Simulation summary

A 2D form of indium(II) sulfide (P6₃/mmc) (3 layers) was studied in HSE06@PBE, where its calculated E_gap equals 1.96 eV. When bulk InS (Pnnm) is measured, the band gap is 1.9 eV (single crystal, 300 K, optical measurements).